Calculated properties

Crystal & Space group & Case & Method & Result & measured \\
\hline
InNi$_{2}$La$_{2}$ & No. 65 & - & DFT-PBE & density 7.23 g/cm³; energy above competing phases -30 meV/atom; cohesive energy 4.52 eV/atom; states at Fermi level 0.71 per eV per atom & - \\
RaSeS & Fmmm & (011) surface & r2SCAN+rVV10 & surface energy 0.5 J/m² & - \\
3R-CaSi2 & R-3m & - & DFT (r2SCAN) & density 2.38 g/cm³; energy above competing phases -15 meV/atom; cohesive energy 4.24 eV/atom; states at Fermi level 0.22 per eV per atom & CaSi2 (C12, R-3m): density = 2.5 g/cm³ \\
LuRu2Si2 & I4/mmm & - & r2SCAN+rVV10 & net moment 0.0 μB per atom & - \\
EuCd2Sb2 & P-3m1, no. 164 & U: 5, valence: 2 & r2SCAN+U, with Eu²⁺ and U = 5 eV & position of the highest filled 4f level by r2SCAN+U -2.0 eV; position of the lowest empty 4f level by r2SCAN+U 8.4 eV & - \\
HgNaF$_{3}$ & No. 161 & - & DFT (r2SCAN) & energy of formation -2.1 eV per atom & - \\
BaIr2B2 & I4/mmm & (001) surface, another cut & r2SCAN+rVV10 & surface energy 1.3 J/m² & - \\
HgSrK$_{2}$F$_{6}$ & No. 14 & - & DFT (r2SCAN) & calculated least direct gap 2.61 eV & - \\
TbAlCH & No. 166 & - & DFT (r2SCAN) & volume 12 Å³ per atom & - \\
TaCaN$_{2}$ & No. 166 & (10$\bar{1}$4) surface plane & DFT-PBE & surface energy 0.8 J/m² & - \\
Pb$_{2}$Cs$_{2}$S$_{3}$ & No. 199 & - & DFT (r2SCAN) & energy of formation -0.9 eV per atom & - \\
Li3YI6 & C2/m & - & r2SCAN+rVV10 & calculated band gap 3.4 eV & - \\
ballistically displaced Tl in GaAs subjected to +2% strain & - & - & VASP (LDA) & displacement threshold 10.7 eV; least electron energy that displaces 620 keV; barrier against return 0.143 eV; pair's relaxation volume 0.199 Å³ & - \\
Sn$_{6}$Nb$_{6}$Th & No. 191 & oxygen at an interstitial site & DFT (r2SCAN) & binding energy of one added O atom 2.46 eV; volume that one added O atom takes up 10.3 Å³; change of the cell's net moment with one O atom added 0.00 μB & - \\
Pt(111) with a lattice strain of +2% (350 °C, 10000 Pa) & - & - & RPBE & lowest exchange energy with the second layer 0.00 eV; barrier of OH + H 0.30 eV & - \\
CsHf3H4Te2 & P4/mmm & (001) surface, another cut & r2SCAN+rVV10 & surface energy 0.6 J/m² & - \\
sulfur in Al$_{24}$Ga$_{24}$N$_{48}$ & - & - & HSE (32% exact exchange) & energy over the unstrained binaries 11 meV per cation & - \\
La5P4Se & Immm & - & r2SCAN+rVV10 & density 5.38 g/cm³; energy above competing phases 3 meV/atom; cohesive energy 5.77 eV/atom; states at Fermi level 0.22 per eV per atom & - \\
InAuBa & No. 62 & - & DFT (r2SCAN) & energy of formation -0.7 eV per atom & - \\
Y2Cu2In & P4/mbm & - & DFT (r2SCAN) & volume 21 Å³ per atom & - \\
HfNF & No. 166 & - & DFT (r2SCAN) & bulk modulus 200 GPa & - \\
BaCu3Zn2 & P6/mmm & (0001) surface & DFT (r2SCAN) & surface energy 0.9 J/m² & - \\
3-fold V$_{O}$ beside both dopants in (Ti, Mg) co-doped polar HfO$_{2}$ with Δμ(O) = −4.5 eV & - & - & hybrid DFT (HSE06) & optical depth of the first electron 3.78 eV; binding energy 1.95 eV & - \\
La$_{2}$C & No. 166 & - & DFT (r2SCAN) & energy of formation -0.2 eV per atom & - \\
Ti–GaAs(110) junction with 3 ML of ZnSe inserted at the interface & - & - & our DFT code (LDA) & electron barrier 1.09 eV; work of separation 1.22 J/m² & - \\
BaCeO3 & Pnma & - & r2SCAN+U & energy of formation -3.5 eV per atom & formation enthalpy = -1688.6 kJ/mol, or -3.5002 eV/atom (perovskite, powder, 298 K, solution calorimetry) \\
Si: silicon with 1 C, 1 F and 1 H added, and 3 Si removed, in charge state −1, structure a5444b & - & - & our DFT code (PBEsol) & energy from the start -0.62 eV & - \\
ZnPtY & No. 62 & - & DFT (r2SCAN) & energy of formation -1.0 eV per atom & - \\
ThCdTeO$_{6}$ & No. 149 & - & hybrid DFT (HSE06) & calculated least direct gap 4.56 eV & - \\
BiPd$_{6}$Ca & No. 139 & - & DFT (r2SCAN) & net moment 0.0 μB per atom & - \\
OsAl & P4/nmm & - & DFT-PBE & energy of formation -0.2 eV per atom & OsAl (Pm-3m): formation enthalpy = -77 kJ/mol (powder, direct synthesis calorimetry) \\
spinel Al$_{2}$MgS$_{4}$ & - & - & hybrid DFT (HSE06) & calculated least direct gap 3.54 eV & Al2MgS4 (Pnma): optical gap = 4.33 eV (at 13 K, by optical absorption, on a single crystal) \\